We ran DFT (PBEsol) on Ni3Li in Pmm2 and found that its volume is 10.4 Å³/atom. We ran DFT (PBEsol) on CdAg4As2 in R-3m and found that its volume is 18.0 Å³/atom. When La4Pb3 in R-3, #148 is calculated with HISS (remark: doubtful), the volume is 35.5 Å³/atom. As measured, La4Pb3 (I-43d) has a volume of 33.81 Å³/atom (diffraction). We ran hybrid DFT (HSE06) on LaNi2S4 in I41/a, #88 (ferromagnetic) and found that its volume is 19.4 Å³/atom. We ran DFT-LDA on Hf2Co3NiSi4 in P-4m2, #115 and found that its volume is 12.7 Å³/atom. When NbSn in I4/mmm, #139 is calculated with DFT (r2SCAN), the volume is 22.6 Å³/atom. We ran DFT (r2SCAN) on K3In2Br5 in I4/mmm, #139 and found that its volume is 36.2 Å³/atom. When CO2 in P42/mnm, #136 is calculated with HSE06+D3 (remark: doubtful: two programs disagree under rVV10), the volume is 15.1 Å³/atom. In the lab, CO2 (Pa-3) shows a volume of 14.82 Å³/atom (150 K, diffraction). When TiPtS4 in P2/m, #10 (under 1.5 GPa pressure) is calculated with rev-vdW-DF2, the volume is 18.2 Å³/atom. We ran DFT (r2SCAN) on Zn2SiO4 in I4/mmm, #139 and found that its volume is 9.2 Å³/atom. Experiment gives Zn2SiO4 (R-3) a volume of 12.52 Å³/atom (diffraction). We ran DFT (PBEsol) on URhIn in P-62m, #189 (+1% isotropic strain within the (0001) plane) and found that its volume is 20.2 Å³/atom. We ran DFT (PBEsol) on monoclinic Y2O3 in C2/m, #12 (+1.5% isotropic strain within the (010) plane) and found that its volume is 13.7 Å³/atom. Measurements on unstrained Y2O3 (Ia-3) find a volume of 14.81 Å³/atom (diffraction).